DFT results

Q: What does PBEsol give for tetragonal PbPtO4 in I41md (at the lattice parameters of SnPtO4)?
A: The calculated direct band gap is 0.564 eV.

Task: estimate the HSE06 result for Sc$_{2}$Te$_{3}$ in Fddd.
Answer: calculated direct band gap 0.399 eV

Q: What does HSE06 give for orthorhombic Bi$_{2}$Se$_{3}$ (+1.5% (001) biaxial strain)?
A: The calculated direct band gap is 1.432 eV.
When unstrained Bi2Se3 (tetradymite, R-3m) is measured, the band gap is 0.27 eV (298 K).

Q: What does N12 give for Ga5Al3Se7S in P3m1 (+4.5% shear strain between [11-20] and [0001])?
A: The calculated direct band gap is 0.889 eV.

Q: What does HSE06 give for MgPb2ZnS4 in I-4 (at 2 GPa)?
A: The calculated direct band gap is 2.310 eV.

Task: estimate the HSE06+D3 result for AsS$_{2}$ in C2/m (in the SbS$_{2}$ lattice).
Answer: calculated direct band gap 1.959 eV

Q: What does HISS give for C8H5ClN4 in P-1 (at 4.5 GPa)?
A: The calculated direct band gap is 3.684 eV and the hole conductivity effective mass (directional harmonic mean) is 1.052 m_e.

Q: What does HSE06 give for CdHg$_{3}$Zn$_{4}$Se$_{8}$ in P3m1?
A: The calculated direct band gap is 0.699 eV.

Task: estimate the HSE06+D3 result for C4H10Se in P1 (+1% biaxial strain in the (010) plane).
Answer: calculated direct band gap 4.830 eV, hole conductivity effective mass (directional harmonic mean) 3.928 m_e, elastic strain energy 0.053 meV per atom and mean in-plane normal stress in the tension-positive convention 0.003 GPa

Q: What does PBEsol give for MgZn$_{3}$W$_{4}$S$_{16}$ in C2?
A: The calculated direct band gap is 0.406 eV.

Task: estimate the rev-vdW-DF2 result for SnPt$_{2}$O$_{6}$ in C2/m (+3% [001]/[010] shear strain).
Answer: calculated direct band gap 1.738 eV

Q: What does r²SCAN+D4 give for Cd3Be5S4Se4 in P3m1 (at 16 GPa)?
A: The calculated direct band gap is 0.767 eV.

Q: What does optB88-vdW give for Cs$_{2}$BaO$_{2}$ in P$\bar{1}$?
A: The calculated direct band gap is 1.070 eV.

Q: What does B1WC give for ScY2GaN4 in Cmmm (on the lattice of ScIn2GaN4)?
A: The calculated direct band gap is 1.331 eV.

Q: What does GAM give for MgCd$_{2}$ZnTe$_{4}$ in P$\bar{4}$2m?
A: The calculated direct band gap is 0.923 eV.

Task: estimate the HISS result for Ta$_{2}$Pd$_{2}$AlIn in P$\bar{4}$m2.
Answer: calculated direct band gap 0.728 eV

Task: estimate the HSE12s result for InSc3N4 in Imm2.
Answer: calculated direct band gap 2.822 eV

Task: estimate the HSE06+D3(BJ) result for C14H10N2 in P21/c (at 1 GPa).
Answer: calculated direct band gap 3.381 eV

Task: estimate the TM result for BeMgGe2P4 in I-4 (on the lattice of BeCdGe2P4).
Answer: calculated direct band gap 1.334 eV

Task: estimate the r2SCAN result for Ta$_{2}$MoO$_{8}$ in Cmm2.
Answer: calculated direct band gap 1.892 eV

Q: What does HSE06 give for Sr$_{3}$PbH$_{2}$ in Cmcm?
A: The calculated direct band gap is 0.503 eV.

Task: estimate the evGW0@r²SCAN result for CuInSi2O6 in R3 (-0.5% biaxial strain in the (0001) plane).
Answer: calculated direct band gap 2.753 eV

Task: estimate the HSE06 result for C2H8CaN2O4Te2 in P21/c (at 8 GPa).
Answer: calculated direct band gap 3.882 eV and hole conductivity effective mass (directional harmonic mean) 1.410 m_e

Q: What does N12-SX give for HP1-SiS$_{2}$?
A: The calculated direct band gap is 4.570 eV and the hole conductivity effective mass (directional harmonic mean) is 1.640 m_e.

Q: What does LAK give for Mg$_{2}$Ti$_{2}$Ir$_{2}$InAl in P$\bar{4}$m2 (+1% (001) biaxial strain)?
A: The calculated direct band gap is 1.243 eV.

Task: estimate the LC-ωPBE result for RbTe in P-62m (at 1 GPa).
Answer: calculated direct band gap 6.686 eV

Q: What does GW (G0W0@HSE06) give for AgI$_{3}$ in R$\bar{3}$m?
A: The calculated direct band gap is 1.568 eV.

Q: What does HSEsol give for MgAl$_{2}$SnO$_{6}$ in P$\bar{3}$m1?
A: The calculated direct band gap is 1.442 eV.

Task: estimate the PBEsol result for Sr3CdSb2O9 in P-3m1 (on the lattice of Sr3ZnSb2O9).
Answer: calculated direct band gap 1.204 eV

Task: estimate the B3PW91 result for In3GaGe4O14 in R-3m.
Answer: calculated direct band gap 3.324 eV

Q: What does RS-DDH give for tellurite (TeO$_{2}$) (-3% (001) biaxial strain)?
A: The calculated direct band gap is 3.747 eV.
As measured, unstrained TeO2 (Pbca) has an optical gap of 3.7 eV (optical absorption).

Task: estimate the HSE06 result for In$_{2}$Ga$_{3}$P$_{4}$As in Cm (pressurized to 4 GPa).
Answer: calculated direct band gap 2.028 eV